Simulation summary

Ag2BaHfS2Se2 [C2, #5] | HSE06 hybrid DFT | calculated band gap: 1.6 eV
Ga2S2Te [I4_1md, #109], +1.5% equibiaxial strain in (110) | HSE06 hybrid DFT | calculated band gap: 3.0 eV
ordered Al2Se1.5S1.5 [Cm, #8], uniaxially strained by -1% along [001] | optB86b-vdW | calculated band gap: 1.5 eV
ClHIK [Pm, #6], pressurized to 8 GPa | DD-r²SCANH | calculated band gap: 5.5 eV
GaSn [P-6m2, #187] | HSE06 hybrid DFT (remark: doubtful: it relaxed to a cell whose proportions differ from the given one's by over 8%) | calculated band gap: 0.0 eV
Ga4N3As [P3m1], -1.5% biaxial strain in the (10-10) plane | r²SCAN+D3(BJ)-ATM | calculated band gap: 0.0 eV
Ca6O2Se3 [C2/m, #12], biaxially strained by +1% in the (001) plane, cell otherwise fixed | GW (G0W0 from HSE06) | calculated band gap: 1.5 eV
O3Te [P6_322, #182] | r²SCANh | calculated band gap: 1.7 eV; vs measured: O3Te (VF3-type rhombohedral (phase I, beta-O3Te), R-3c): band gap 3.25 eV (powder)
Hf4S3Se3Te2 [P3m1, #156] | HSEsol | calculated band gap: 0.0 eV
MgZrCo4 [F-43m] | HSE06 hybrid DFT | calculated band gap: 0.0 eV
Cd4S3SeTe2Zn2 [C2, #5] | B1WC | calculated band gap: 1.3 eV
InS [Pnnm], -0.5% biaxial strain in the (001) plane | HSE06 hybrid DFT | calculated band gap: 2.2 eV; vs measured: unstrained InS (orthorhombic, Pnnm): band gap 1.9 eV